Computed values

Compound, Space group, System, Theory, Remark, Result, observed
LiFe2ZnAs2, "Pmma, #51", "(110) facet, 7.7 Å slab", PBE, doubtful: it includes the strain energy of another functional's geometry, surface energy 1.19 J/m2, -
WN, P3m1, "neutral H interstitial, 36-atom cell, N-rich", LDA, doubtful: it includes the strain energy of another functional's geometry, E_f -0.56 eV, -
V3Mn3Ga2N2, "P-4m2, #115", "Mn_Ga^0 center (next to 4 Mn and 8 V), cell size N_atoms = 40", PBE, -, D(E) averaged from about 0.4 eV below to about 0.4 eV above E_F 0.936 states/eV per atom; degree of spin polarisation around E_F -11.02 %; net μ_spin per cell 18.57 μ_B; maximum local spin moment 2.348 μ_B, -
MgZnO2, -, "(010) film, about 11 Å thick ({10-10} on the underlying hexagonal axes)", PW91, -, electron affinity χ 3.52 eV, -
ZnSnO3, "C2/m, #12", -, LDA, -, lattice parameter a 12.73 Å; lattice parameter b 3.216 Å; c 5.984 Å; density ρ 6.485 g/cm3; nearest-neighbor distance averaged over all atoms 1.939 Å; β (conventional cell) 103.9 degrees, -
SbSeI, "Pnma, #62", "As_Se center, 1 of 8 replaced", optB88-vdW, doubtful, net μ_spin per cell 0.497 μ_B; maximum local spin moment 0.135 μ_B, -
GeSi2C2Sn, "P3m1, #156", "In_Si center (site 2 of 4), 1 of 12 replaced", optB88-vdW, doubtful: it includes the strain energy of another functional's geometry, ΔE_sub 1.60 eV, -
ZrTiSe4, "P2/m, #10", "sheet, N = 2 layers", PBE, doubtful, D(E) averaged from about 0.2 eV below to about 0.2 eV above E_F 0.168 states/eV per atom, -
In8AsP3Sb4, "P3m1, #156", -, PBEsol, -, theoretical band gap 0.00 eV, -
Hf2ZrSTe5, "Cm, #8", -, r2SCAN+D3(BJ), -, density ρ 6.936 g/cm3; nearest-neighbor distance averaged over all atoms 2.756 Å; lattice parameter a 20.35 Å; lattice parameter b 3.923 Å; c 6.707 Å; β (conventional cell) 90.75 degrees, -
Sc2OSSe, "P63mc, #186", "(11-20) facet, 7.1 Å slab", PBEsol, -, electron affinity χ 3.38 eV, -
GeSi5N8, "I-4, #82", "V_N^0 center (next to 1 Ge and 2 Si), pure-element reservoirs, 28-atom supercell", LDA, doubtful: it includes the strain energy of another functional's geometry, E_f 4.62 eV, -
W4Ge3Si5, Amm2, -, PET-OMat-S (machine-learned potential), -, bulk modulus B_0 196 GPa, -
Ta2NbN3, "P3, #143", "Sb_Ta center (site 4 of 4), 25% Sb-doped", PBEsol, -, D(E) averaged from about 0.4 eV below to about 0.4 eV above E_F 0.296 states/eV per atom, -
TlBiSe2, "R-3m, #166", "at a (0001) biaxial strain of +1.2%, indices referred to the ordered structure's axes", PBEsol, -, lattice parameter a 4.291 Å; c 21.77 Å, "unstrained TlBiSe2 (R-3m): a = 4.25, c = 22.3 Å (x-ray diffraction)"
Al3P2As, "Imm2, #44", -, TPSS, -, theoretical band gap 1.52 eV, -
KSbS2, C2/c, "(001) surface, 8.8 Å film", r2SCAN, -, surface energy 0.17 J/m2, -
InScO3, "C2/m, #12", "(100) facet, 17.5 Å slab", vdW-DF-C09, -, ionization potential 6.09 eV, -
Cd2SeTe, "R3m, #160", "V_Cd^0 center (next to 1 Se and 3 Te), pure-element reservoirs, 28-atom supercell", AM05, doubtful: it includes the strain energy of another functional's geometry, E_f 2.58 eV, -
In2SbAs, "Cm, #8", "(010) facet, 20.1 Å slab", r2SCAN, -, ionization potential 4.88 eV, -
TaNb2N3, Cm, "Mo substituting for Nb (site 1 of 4), 1 in 12", r2SCAN, -, ΔE_sub 1.93 eV, -
W3Mo2, "I4/mmm, #139", "Mo_W^0 center (next to 8 W), cell size N_atoms = 25", PBEsol, -, mean outward NN displacement Δr around the defect -0.003 Å; max. displacement of host atoms 0.003 Å, -
zinc blende GeC, "F-43m, #216", "N_C center, 1 of 16 replaced", PBEsol, doubtful, net μ_spin per cell 0.000 μ_B; maximum local spin moment 0.000 μ_B, -
Ge2Si, "I-4m2, #119", -, r2SCAN, -, lattice parameter a 3.952 Å; c 16.74 Å, -
Sb2Te3, "Pnma, #62", -, LDA, -, m_e* 0.20 m₀, -
spinel Fe2GaO4, -, -, PBEsol, -, net magnetization 1.29 μB per atom, "saturation moment per atom = 0.667 μB (spinel, slowly cooled)"
wolframite-type ScTaO4, -, "(001) facet, 10.1 Å slab", PBEsol, -, theoretical minimum direct band gap 3.293 eV, -
TiAl, -, "(110) film, ~8 Å thick ({100} of the parent cubic lattice), outermost Al replaced by Hg", PBE, -, net magnetization 0.09 μB per atom, -
tetragonal WSi2, -, "(101) facet, 12.0 Å slab", PBE, -, D(E) averaged from about 0.2 eV below to about 0.2 eV above E_F 0.433 states/eV per atom, -
B2NP, R3m, "(11-20) surface, 5.8 Å film", vdW-DF2, -, electron affinity χ 4.31 eV, -
TiSn3O8, Cmmm, "neutral H interstitial, 24-atom cell", PBEsol, doubtful, net μ_spin per cell 0.318 μ_B; maximum local spin moment 0.159 μ_B, -
SrB6, "Pm-3m, #221", "(110) facet, 14.8 Å slab", HSE06, -, theoretical band gap 0.00 eV, "bulk SrB6 (cubic hexaboride (CaB6 type), Pm-3m): band gap = 1.0 eV (20 K, ARPES)"